DFT results

Task: estimate the PBEsol result for Rh3PtAl4 (space group Pmmm, orthorhombic) (at 1.5 GPa) (remark: without LO-TO splitting).
Answer: top zone-centre optical mode 340 1/cm

Task: estimate the HSE06 result for BeGaAlSe4 (space group I-4, tetragonal) (+1.6% biaxial strain in the (001) plane, other dimensions held) (remark: without LO-TO splitting).
Answer: top zone-centre optical mode 479 1/cm

Q: What does PBEsol give for BaSr2TiSn2O9 (space group P3m1, trigonal) (remark: without LO-TO splitting)?
A: The top zone-centre optical mode is 792 1/cm.

Q: What does PBEsol give for LiTiPtAl (space group F-43m, cubic) (remark: without LO-TO splitting)?
A: The top zone-centre optical mode is 443 1/cm.

Task: estimate the HSE06 result for CaPdRuSi2 (space group I-4m2, tetragonal) (remark: without LO-TO splitting).
Answer: top zone-centre optical mode 414 1/cm

Task: estimate the PET-OMat-S (machine-learned potential) result for Cd2HgS3 (space group P63mc) (remark: without LO-TO splitting).
Answer: top zone-centre optical mode 277 1/cm

Q: What does HSE06 give for theta-TaN (remark: without LO-TO splitting)?
A: The top zone-centre optical mode is 570 1/cm.

Q: What does HSE12s give for Ti2HfBi (space group P4/mmm, tetragonal) (on the lattice of Ti2TaBi) (remark: without LO-TO splitting)?
A: The top zone-centre optical mode is 249 1/cm.

Task: estimate the PBEsol result for Rb2PtTe2 (space group Immm, orthorhombic) (remark: without LO-TO splitting).
Answer: top zone-centre optical mode 184 1/cm

Q: What does HSE06+D3 give for HgPtCl6 (space group C2/m) (-3% uniaxial strain along [001]) (remark: without LO-TO splitting)?
A: The top zone-centre optical mode is 350 1/cm.

Q: What does r2SCAN give for YScIn2N4 (space group C2/m, monoclinic) (-1.2% biaxial strain in the (001) plane) (remark: without LO-TO splitting)?
A: The top zone-centre optical mode is 603 1/cm.

Task: estimate the PET-MAD-S 1.6 (machine-learned potential) result for Ga5Si (space group P-62m, hexagonal) (remark: without LO-TO splitting).
Answer: top zone-centre optical mode 151 1/cm

Q: What does r2SCAN give for CaNa2SiSTe3 (space group Cm) (remark: without LO-TO splitting)?
A: The top zone-centre optical mode is 498 1/cm.

Task: estimate the r2SCAN result for orthorhombic PtSi (space group Pnma) (+1.5% biaxial strain in the (100) plane) (remark: without LO-TO splitting).
Answer: top zone-centre optical mode 402 1/cm

Task: estimate the PBEsol result for Ca2Ga3Ge (space group Cm, monoclinic) (remark: without LO-TO splitting).
Answer: top zone-centre optical mode 210 1/cm

Q: What does rVV10 give for PbBrI (space group R-3m) (at 2 GPa) (remark: without LO-TO splitting)?
A: The top zone-centre optical mode is 145 1/cm.

Q: What does PET-OMat-S (machine-learned potential) give for L12 NbRu3 (remark: without LO-TO splitting)?
A: The top zone-centre optical mode is 194 1/cm.

Experimentally, BeTe (F-43m) has a highest zone-centre phonon of 461 cm⁻¹ (film, Raman scattering).
Q: What does PBEsol+D3(BJ) give for BeTe (space group F-43m, cubic) (+6.75% shear strain between [110] and [001]) (remark: without LO-TO splitting)?
A: The top zone-centre optical mode is 509 1/cm.

Task: estimate the PBEsol result for SrPbC4N4S4 (space group C2) (remark: without LO-TO splitting).
Answer: top zone-centre optical mode 2039 1/cm

Task: estimate the HSE06+D3(BJ) result for Ge3Ga3Sb3SeS2 (space group P31m) (remark: without LO-TO splitting).
Answer: top zone-centre optical mode 313 1/cm

Measurements on unstrained La2O3 (P-3m1) find a highest zone-centre phonon of 408 cm⁻¹ (single crystal, Raman spectroscopy).
Task: estimate the r2SCAN result for hexagonal La2O3 (space group P-3m1, trigonal) (-1% uniaxial strain along [1-100]) (remark: without LO-TO splitting).
Answer: top zone-centre optical mode 443 1/cm

Q: What does r2SCAN+D3(BJ) give for Ba4SbTe2I (space group I4/mmm) (remark: without LO-TO splitting)?
A: The top zone-centre optical mode is 124 1/cm.

Q: What does r2SCAN give for hcp Ru (space group P63/mmc) (-1.5% uniaxial strain along [11-20]) (remark: without LO-TO splitting)?
A: The top zone-centre optical mode is 256 1/cm.

Task: estimate the rVV10 result for SbNS2F6 (space group C2/m, monoclinic) (at 2 GPa) (remark: without LO-TO splitting).
Answer: top zone-centre optical mode 1480 1/cm

Q: What does optB88-vdW give for AlPGeS (space group P3m1, trigonal) (remark: without LO-TO splitting)?
A: The top zone-centre optical mode is 428 1/cm.

Task: estimate the r2SCAN result for Rb2TeI6 (space group Fm-3m) (on the lattice of Cs2TeI6) (remark: without LO-TO splitting).
Answer: top zone-centre optical mode 156 1/cm

Q: What does PBEsol give for Tl2PbGeBr6 (space group R3, rhombohedral) (remark: without LO-TO splitting)?
A: The top zone-centre optical mode is 154 1/cm.

Q: What does CHGNet 0.3.0 (machine-learned potential) give for Mg2LaHgP3 (space group P63/mmc) (+2.4% uniaxial strain along [11-20]) (remark: without LO-TO splitting)?
A: The top zone-centre optical mode is 302 1/cm.

Q: What does SevenNet-l3i5 (machine-learned potential) give for Nb5Mo3 (space group P4/mmm, tetragonal) (-1% biaxial strain in the (100) plane) (remark: without LO-TO splitting)?
A: The top zone-centre optical mode is 195 1/cm.

Q: What does r2SCAN give for Cd3ZnS3Te (space group P3m1, trigonal) (+3% biaxial strain in the (0001) plane) (remark: without LO-TO splitting)?
A: The top zone-centre optical mode is 314 1/cm.

Task: estimate the SevenNet-l3i5 (machine-learned potential) result for Ru2O3 (space group Immm, orthorhombic) (remark: without LO-TO splitting).
Answer: top zone-centre optical mode 719 1/cm

Task: estimate the r2SCAN+D3(BJ) result for CNH6F (space group R3m, rhombohedral) (remark: without LO-TO splitting).
Answer: top zone-centre optical mode 3136 1/cm